DFT results

We ran r²SCANh on hexagonal diamond (carbon) and found that its calculated smallest valence-to-conduction band gap at the same k-point is 5.976 eV. As measured, C (diamond, Fd-3m) has a smallest direct gap of 7.4 eV (300 K).

When C4H5BrClN3 (P-1) is calculated with r²SCAN+rVV10, the atomic volume is 11.6 Å³ per atom. Measurements on it find a volume of 11.97 Å³/atom (158 K, diffraction).

When InAs4Al2N7 (R3m) (on the lattice of InGa4Al2N7) is calculated with MS1, the mean density of states in a window of roughly ±0.4 eV centred on E_F is 0.260 states/eV per atom.

When GeSn6C (Amm2) is calculated with MS0, the reflectance (589 nm) is 41.87 %, the refractive index at 589 nm is 3.968, the k at 589 nm is 1.619, the refractive index at 193 nm is 0.761 and the k at 193 nm is 2.164.